r2SCAN+rVV10 predicts that Cu2RuBr6 (R-3) (remark: without LO-TO splitting) has a highest-frequency Γ mode without LO–TO splitting of 231 1/cm.

r²SCAN predicts that perovskite KTaO3 (ε = +2% along [111], all other strain components zero) (remark: without LO-TO splitting) has a highest-frequency Γ mode without LO–TO splitting of 519 1/cm. Experiment gives unstrained KTaO3 (cubic perovskite, Pm-3m) a highest zone-centre phonon of 838 cm⁻¹ (232 K, infrared reflectance).

PET-OMAD-S (machine-learned potential) predicts that Cs2Cd2SSe2 (C2/m) has a frequency of the lowest Γ-point optical mode (negative values denote imaginary frequencies) of 26.43 1/cm.

HISS gives ordered Rb0.5K0.5HI2 (I222) (remark: without LO-TO splitting) a highest-frequency Γ mode without LO–TO splitting of 666 1/cm.

vdW-DF gives scheelite-type BaMoO4 (I4_1/a) a V/N of 18 A^3/atom. When it is measured, the volume is 16.67 Å³/atom (298 K, diffraction).

PBEsol gives lithium tantalum oxide (Li3TaO4) (C2/m) (biaxial ε∥ = -3%, (001) plane) a V/N of 9 A^3/atom. As measured, unstrained Li3TaO4 (C2/c) has a volume of 9.43 Å³/atom (293 K, diffraction).

GW (G₀W₀@r2SCAN) predicts that N (P-1) (under an applied pressure of 2 GPa) has a calculated minimum direct band gap of 12.66 eV. Experiment gives N2 (Pa-3) an optical gap of 8.5 eV (film, 6 K, VUV absorption).

r²SCAN predicts that moganite (SiO2) (biaxial ε∥ = +3%, (100) plane) (remark: without LO-TO splitting) has a highest-frequency Γ mode without LO–TO splitting of 1207 1/cm. When unstrained SiO2 (rutile (stishovite), P42/mnm) is measured, the highest zone-centre phonon is 967 cm⁻¹ (Raman scattering).

LDA predicts that Cu2Al2SeTe3 (C2) has an electron effective mass m* of 0.10 m_0.

HISS gives niobium tungsten molybdenum carbide (NbWMoC3) (Amm2) a calculated energy band gap of 0.0 eV.

r2SCAN0+SOC predicts that ordered ScAl0.5In0.5O3 (P2_1/c) has a calculated energy band gap of 7.2 eV.

HSE06 predicts that B5N3P2 (Imm2) has a calculated minimum direct band gap of 0.971 eV, a harmonic mean of the directional hole effective masses of 0.354 m_0 and a median of the optical transition energies of 8.742 eV.

HSE06 gives nickel tantalum oxide (NiTa2O6) (C2/m) a total magnetic moment per atom of 0.2 Bohr magnetons per atom.

PBEsol predicts that intermetallic Ti2CuIn (P4/mmm) has an E_form of -0.1 eV atom⁻¹.

r²SCAN predicts that Pb3SSe2 (C2/m) has an a of 22.45 angstrom, a lattice parameter b of 4.321 angstrom, a cell length c of 7.482 angstrom, a density ρ of 7.877 g/cm^3, a ⟨dNN⟩ of 3.034 angstrom and a conventional-cell β of 109.4 deg.

BEEF-vdW gives ordered Ti2Sn0.5Ge0.5AsTe2 (I-42m) (under an applied pressure of 3 GPa) a N(E) within ~0.4 eV of EF of 0.582 states/eV per atom.

vdW-DF2 gives MgGe2 (R-3m) a N(E) within ~0.2 eV of EF of 0.277 states/eV per atom and an average band velocity magnitude at EF of 7.272 10⁵ m/s.

r2SCAN+SOC predicts that zinc-blende Si0.5Ge0.5 has a calculated energy band gap of 0.7 eV. Experiment gives Si0.5Ge0.5 (alloy, amorphous) an optical gap of 1.45 eV (film, hydrogenated a-Si,Ge:H, about 50 at.% Ge, glow discharge, Tauc plot).

r²SCAN predicts that intermetallic BaMn2Sn2 (I4/mmm) (+1.5% [100]/[001] shear strain) has a frequency of the lowest Γ-point optical mode (negative values denote imaginary frequencies) of 40.92 1/cm.

PBEsol predicts that copper niobium antimonide (CuNb2Sb3) (P-4m2) has an E_form of -0.2 eV atom⁻¹.

PET-OMAD-S (machine-learned potential) predicts that MgSc2HfN4 (P2/m) (+3% uniaxial strain along [100], other dimensions held) has a frequency of the lowest Γ-point optical mode (negative values denote imaginary frequencies) of 113.0 1/cm.

r²SCAN gives HgMnSeTe (P3m1) (remark: not the ground state) a V/N of 31 A^3/atom.

PET-OMat-S (machine-learned potential) gives Li3PO4 (I-42m) a frequency of the lowest Γ-point optical mode (negative values denote imaginary frequencies) of 242.7 1/cm.

PBEsol predicts that intermetallic VPd3 (Fmmm) has a N(E) within ~0.4 eV of EF of 0.895 states/eV per atom, a spin polarisation in the vicinity of the Fermi level of 14.66 % and a maximum local spin moment of 0.337 μ_B.